First-principles data

SiGe (P3m1) by PET-OMAD-S (machine-learned potential) (remark: without LO-TO splitting) → highest phonon wavenumber at q = 0 (without LO–TO splitting) 476 cm-1; vs expt.: Si0.5Ge0.5 (diamond-type random alloy, Fd-3m): highest zone-centre phonon 490 cm⁻¹ (film, 300 K, Raman scattering)